DFT results

tetragonal In2Rh (P4/mmm), on the lattice of CoIn2 by PBEsol -> density of states within about 0.2 eV of the Fermi level 0.432 states/eV per atom, mean Fermi velocity 8.103 10⁵ m/s, Drude plasma energy (mean over directions) 6.711 eV, Drude plasma energy (in the basal plane) 7.402 eV, Drude plasma energy (along c) 5.055 eV, resistivity times mean free path, ρλ (mean over directions) 9.940 10⁻¹⁶ Ω m²
hexagonal InAg2Au3 (P-6m2), +2.25% shear strain between [11-20] and [0001] by HSE12s -> density of states within about 0.2 eV of the Fermi level 0.224 states/eV per atom, energy relative to the unstrained cell 0.421 meV/atom, shear stress 0.401 GPa
tetragonal RhY2Mg (P4/mmm) by PBEsol -> density of states within about 0.2 eV of the Fermi level 0.840 states/eV per atom, shear modulus (Hill average) 21.35 GPa, Young's modulus (Hill average) 56.93 GPa, elastic constant C11 105.6 GPa, elastic constant C12 57.04 GPa, elastic constant C13 50.24 GPa
antiperovskite La3AlN (Pm-3m) by LDA -> density of states within about 0.2 eV of the Fermi level 0.571 states/eV per atom
cubic GaZnCoAg (F-43m) by r²SCAN -> density of states within about 0.2 eV of the Fermi level 0.249 states/eV per atom, mean Fermi velocity 8.909 10⁵ m/s, spin polarisation near the Fermi level -8.09 %, largest spin moment on one atom 1.619 μB
monoclinic ordered In0.5GaAl0.5NAs (Cm) by PBEsol -> density of states within about 0.2 eV of the Fermi level 0.124 states/eV per atom, shear modulus (Hill average) 46.17 GPa, Young's modulus (Hill average) 120.3 GPa, Poisson's ratio (Hill average) 0.303, longitudinal speed of sound in a polycrystal 5.397 km/s, transverse speed of sound in a polycrystal 2.868 km/s
orthorhombic RhV (Cmmm), +4.5% biaxial strain in the (100) plane, other dimensions held by PBEsol+SOC -> density of states within about 0.2 eV of the Fermi level 0.811 states/eV per atom, mean Fermi velocity 2.336 10⁵ m/s
cubic Re4TiSc (F-43m), on the lattice of ScTiMn4 by r2SCAN+rVV10 -> density of states within about 0.2 eV of the Fermi level 0.750 states/eV per atom
orthorhombic ZnCo2ZrHf (Imm2), +2.25% uniaxial strain along [010] by r²SCAN -> density of states within about 0.2 eV of the Fermi level 0.863 states/eV per atom, energy relative to the unstrained cell 4.857 meV/atom, uniaxial stress, positive in tension 4.250 GPa
orthorhombic NbHfSi (Ima2), on the lattice of HfWSi by LDA -> density of states within about 0.2 eV of the Fermi level 0.561 states/eV per atom
Hf3VN (Pm-3m), on the lattice of Hf3TiN by WC -> density of states within about 0.2 eV of the Fermi level 0.817 states/eV per atom, largest spin moment on one atom 0.000 μB
BaPdInSn2 (I4mm) by HSE06 -> density of states within about 0.2 eV of the Fermi level 0.313 states/eV per atom
tetragonal Sn2YMg (P4/mmm), +0.75% shear strain between [001] and [110] by HSE06 -> density of states within about 0.2 eV of the Fermi level 0.458 states/eV per atom, mean Fermi velocity 6.911 10⁵ m/s, energy relative to the unstrained cell 0.131 meV/atom, shear stress 0.170 GPa
orthorhombic PdNO2Cl6 (Cmmm), at 1.5 GPa by r²SCAN -> density of states within about 0.2 eV of the Fermi level 0.581 states/eV per atom, spin polarisation near the Fermi level -66.81 %, largest spin moment on one atom 0.134 μB
orthorhombic SnTaV2 (Cmcm), -0.75% biaxial strain in the (001) plane by r²SCAN -> density of states within about 0.2 eV of the Fermi level 0.784 states/eV per atom, energy relative to the unstrained cell 1.882 meV/atom, mean in-plane stress, positive in tension -2.325 GPa
orthorhombic GaMoHf (Imma) by WC -> density of states within about 0.2 eV of the Fermi level 0.708 states/eV per atom
rhombohedral barium hexafluoroiridate(IV) (R-3m) by v2-sregTM -> density of states within about 0.2 eV of the Fermi level 0.773 states/eV per atom, spin polarisation near the Fermi level -99.34 %, largest spin moment on one atom 0.707 μB
orthorhombic ordered Ta0.5Nb0.5As0.25Sb0.75 (Pmm2) by HSEsol -> density of states within about 0.2 eV of the Fermi level 0.162 states/eV per atom
tetragonal Ta2Ti (I4/mmm) by AM05 -> density of states within about 0.2 eV of the Fermi level 1.808 states/eV per atom, mean Fermi velocity 3.428 10⁵ m/s
orthorhombic PdNi2S4 (Cmmm), at 3 GPa by optB88-vdW -> density of states within about 0.2 eV of the Fermi level 0.556 states/eV per atom
tetragonal Ga2NiCuCa (I-4m2) by PBEsol -> density of states within about 0.2 eV of the Fermi level 0.533 states/eV per atom, Drude plasma energy (mean over directions) 5.956 eV, Drude plasma energy (in the basal plane) 6.140 eV, resistivity times mean free path, ρλ (mean over directions) 9.323 10⁻¹⁶ Ω m², resistivity times mean free path, ρλ (in the basal plane) 8.467 10⁻¹⁶ Ω m²
L12 MnPt3 (Pm-3m), +2% biaxial strain in the (111) plane by r²SCAN -> density of states within about 0.2 eV of the Fermi level 0.731 states/eV per atom, mean Fermi velocity 4.607 10⁵ m/s, spin polarisation near the Fermi level 16.82 %, largest spin moment on one atom 4.168 μB, energy relative to the unstrained cell 14.46 meV/atom, mean in-plane stress, positive in tension 7.260 GPa; vs experiment: unstrained MnPt3 (Pm-3m): ordered moment = 3.6 μB (for Mn)
BaOsAsO6 (P312) by GAM (remark: not the ground state) -> density of states within about 0.2 eV of the Fermi level 0.276 states/eV per atom, spin polarisation near the Fermi level 75.19 %, largest spin moment on one atom 1.926 μB
tetragonal Au4Nb (I4/m), -2.4% uniaxial strain along [001], other dimensions held by SCAN -> density of states within about 0.2 eV of the Fermi level 0.850 states/eV per atom